First-principles data

formula, symmetry, system, functional, result, expt.
Te2SeO7, "Pmn2_1, no. 31", "2D sheet, 2 layers", MS-B86bl, electron affinity 4.68 eV, -
Ga2Ge2O7, "C2/c, no. 15", -, SevenNet-l3i5 (machine-learned potential), elastic Debye temperature 453.4 K, -
Sn3TaS4Se4, "Pm, no. 6", "2D sheet, 1 layer", HSE06+D3(BJ), calculated band gap 0.00 eV, -
AlCo2Ta, "Fm-3m, no. 225", -, r2SCAN-L, density of states within about 0.4 eV of the Fermi level 0.247 states/eV per atom; spin polarisation near the Fermi level 86.15 %; largest spin moment on one atom 1.064 μB, ordered moment = 0.75 μB (for Co)